DFT results

Task: estimate the DFT (PBEsol) result for the Li₂CuO₂ (010) surface [Immm] (3.7 Å film).
Answer: γ_surf 0.67 J/m2

Q: What does PBE+D3(BJ) give for rhombohedral Bi₂Se₃?
A: The cell parameter a is 4.145 Å, the c-axis lattice parameter is 28.42 Å, the density ρ is 7.714 g cm⁻³, the mean NN distance is 2.906 Å and the mean spacing of neighbouring layers is 9.474 Å.
In the lab, it shows a = 4.138 Å and a density of 7.66 g/cm³.

Task: estimate the SCAN result for HfTa₂Mo₂WC₆ [Pm].
Answer: near-Fermi-level density of states (DOS, window half-width ≈ 0.4 eV) 0.372 states/eV per atom

Task: estimate the DFT (PBE) result for Hf substituting for Nb (next to 6 C) in Nb2W3C2N3 [P3m1] (25% Hf).
Answer: near-Fermi-level density of states (DOS, window half-width ≈ 0.4 eV) 0.284 states/eV per atom

Task: estimate the DFT (PBE) result for Ga₂CS [R3m].
Answer: bulk modulus K 82 GPa

Task: estimate the DFT (PBEsol) result for MgSn₄Se₃Te₂ [Cm].
Answer: calculated bandgap 0.15 eV

Task: estimate the MS2 result for PdAu3 [Fm-3m] (remark: doubtful: it includes the strain energy of another functional's geometry).
Answer: E_form -0.02 eV per atom
In experiments on PdAu3 (alloy, Fm-3m), the formation enthalpy is -32 kJ/mol, or -0.082 eV/atom (298 K, direct reaction calorimetry).

Q: What does PBE+D3(BJ) give for the GeO₂ (110) surface [C222₁] (13.2 Å film)?
A: The ionisation energy is 6.98 eV.

Q: What does DFT (PBE) give for the (010) surface of Ba2Sn [Pnma] (5.7 Å film)?
A: The γ_surf is 0.34 J/m2.

Task: estimate the HSE06@PBE result for NaLiNb₂N₄ [P2/m].
Answer: calculated bandgap 2.06 eV

Task: estimate the r2SCAN meta-GGA result for the SnBi (001) surface [Cmce] (9.7 Å film) (remark: doubtful: it includes the strain energy of another functional's geometry).
Answer: γ_surf 0.37 J/m2

Q: What does PBE+D3(BJ) give for an isolated sheet of Bi₂Te₂Se [R-3m] (1 layer)?
A: The E_vac − E_CBM is 4.44 eV.